When TaGe in Fm-3m is calculated with r2SCAN meta-GGA, the heat of formation is 0.08 eV per atom.
We ran r2SCAN+rVV10 on InP in No. 129 and found that its atomic volume is 22.2 A^3/atom. Experiment gives InP (F-43m) a volume of 25.03 Å³/atom (diffraction).
We ran DFT (PBEsol) on LaRuGeN in No. 129 and found that its heat of formation is -0.82 eV per atom.
We ran HSE06 hybrid DFT on La$_{2}$CdCu in No. 38 and found that its heat of formation is -0.19 eV per atom.
When SnSO in No. 18 (same cell size and shape as PbSO) is calculated with rVV10 (remark: without LO-TO splitting), the highest-frequency Γ mode without LO–TO splitting is 501 cm⁻¹.
When Ga3AsSb2 in P-3m1 is calculated with OFR2, the atomic volume is 21.6 A^3/atom.
We ran r2SCAN meta-GGA on FeGa in No. 191 and found that its D(E) averaged from about 0.2 eV below to about 0.2 eV above E$_{F}$ is 0.449 states/eV per atom, its spin polarization near the Fermi level is -35.54 % and its maximum site-projected spin moment is 2.252 μ_B.
We ran optPBE-vdW on MgPtIn in No. 216 and found that its atomic volume is 21.8 A^3/atom.
When InBPSb in No. 160 is calculated with HSE06 hybrid DFT, the calculated smallest direct gap is 1.275 eV.
We ran HSE06+D3 on orthorhombic SiS$_{2}$ (uniaxial [100] strain of -1%) and found that its lattice parameter along the a axis is 5.510 Å, its unit cell dimension b is 10.23 Å, its unit cell dimension c is 5.534 Å, its calculated density is 1.963 g cm⁻³, its average distance from each atom to its closest neighbor is 2.125 Å and its shortest S–X distance (X in the first shell) is 2.125 Å. Experimentally, SiS2 (Ibam) has a = 5.564 Å (structure determination, on the paper's own axes). Experimentally, unstrained SiS2 (orthorhombic, Ibam) has a density of 2.02 g/cm³.
When cubic BaZrO3 in Pm-3m is calculated with DFT-LDA, the calculated E$_{gap}$ is 3.18 eV. In the lab, it shows a band gap of 5.0 eV (perovskite, powder, optical spectroscopy).
We ran DFT (PBEsol) on ZrSiN$_{2}$O in No. 9 (remark: without LO-TO splitting) and found that its highest-frequency Γ mode without LO–TO splitting is 1006 cm⁻¹.
We ran SevenNet-l3i5 (machine-learned potential) on Ti$_{3}$VC$_{3}$N in No. 38 and found that its heat of formation is -1.02 eV per atom.
When tetragonal AgGaS$_{2}$ (uniaxial [001] strain of +1.5%) is calculated with r2SCAN+D3(BJ), the strain energy E$_{s}$ is 0.467 meV per atom and the uniaxial normal stress (compression negative) is 0.483 GPa.
We ran MACE-MPA-0 (machine-learned potential) on InS in No. 58 (-0.5% (001) biaxial strain) and found that its atomic volume is 24.7 A^3/atom. In experiments on unstrained InS (Pnnm), the volume is 23.29 Å³/atom (diffraction).
We ran r2SCAN+D3(BJ) on IBr$_{3}$Cl$_{4}$ in No. 6 and found that its B$_{0}$ is 10 GPa.